Calculated properties

Compound, Symmetry, Case, Method, Remark, Volume per atom [Å³/atom], lab value
Bi₄MgSrO₈, No. 8, -, rev-vdW-DF2, -, 17.1, -
SnInCu, No. 216, -, DFT (r2SCAN), -, 21.4, -
TiSb₃P, No. 6, uniaxial strain ∥ [010]: +3%, optPBE-vdW, -, 25.3, -
HfZr3SiC2, Cmcm, -, DFT (r2SCAN), -, 16.0, -
Ba3ZnSe4, R-3c, +0.8% uniaxial strain along [0001], DFT (r2SCAN), -, 32.9, -
VZr₄O₃N₂, No. 166, -, DFT-PBEsol, -, 11.3, -
Pb2CoNbO6, Fm-3m, -, DFT (r2SCAN), "doubtful: the cells may be in different spin or electronic states, so their differences needn't come from the stated change", 12.0, -
Ga₂CuIr₂CrTi₂, No. 42, -, MACE-MPA-0 (machine-learned potential), -, 14.1, -
Ga2S2Se, R-3m, -, rev-vdW-DF2, -, 19.9, -
NiCoTi₆, No. 187, -, DFT-PBEsol, -, 15.0, -
Ni₂VSi, No. 11, P = 20 GPa, DFT (r2SCAN), -, 10.6, -
Ti₃Zr₃N, No. 1, -, DFT-PBEsol, -, 17.5, -
Ag4PbBi, F-43m, -, r²SCAN+SOC, -, 21.7, -
SnPdTeSe₃, No. 4, -, DFT (r2SCAN), -, 26.7, -
Zr₅BSn₃, No. 193, -, DFT (r2SCAN), -, 20.5, -
C6H10Cl4N4Pt, P-1, at 6 GPa, HSE06+D3, -, 10.1, "C6H10Cl4N4Pt (P-1) at ambient pressure: volume 12.15 Å³/atom (293 K, diffraction)"
Zn₂Mg₄Se₅Te, No. 156, -, DFT-PBEsol, -, 25.9, -
Hf₂Al₂BaO₈, No. 147, -, DFT (r2SCAN), -, 17.5, -
Ir3Si2, P-3m1, -2% biaxial strain in the (0001) plane, DFT (LDA), -, 13.8, -
RhMoTi₂, No. 225, -, vdW-DF3-opt1, -, 14.7, -
ordered Mg₀.₇₅Hg₀.₂₅S, No. 215, -, optB88-vdW, -, 23.7, -
ZrAu₃NaTe₄, No. 44, -, SevenNet-l3i5 (machine-learned potential), -, 32.0, -
Kr, P63/mmc, at 1 GPa, PET-MAD-S 1.6+D3(BJ) (machine-learned potential), -, 37.9, -
Ca2AuO2Cl, R-3m, +1% biaxial strain in the (0001) plane, MACE-MPA-0+D3(BJ) (machine-learned potential), -, 19.1, -
ordered Sn₀.₈Si₀.₂C, No. 160, -, rev-vdW-DF2, -, 16.4, -
AlSCl, No. 11, -, r²SCAN+D3(BJ), -, 24.0, -
Ba2ZnMoO6, Fm-3m, -, hybrid DFT (HSE06), -, 13.3, -
beta-cristobalite SiO₂, No. 122, -, DFT-PBEsol, -, 15.1, SiO2 (P3121): volume 12.58 Å³/atom (diffraction)
SnAsO₄F, No. 12, -, DFT-PBEsol, -, 14.4, -
Co₃FeTi₁₂, No. 12, (001) in-plane biaxial strain of -1%, DFT-PBEsol, -, 14.2, -
C8H20Cl4Se2Sn, P21/c, -, r²SCAN+D3(BJ), -, 11.7, "volume 11.92 Å³/atom (120 K, diffraction)"
Ni₂Co₃IrRu₂, No. 47, -, DFT-PBEsol, -, 11.6, -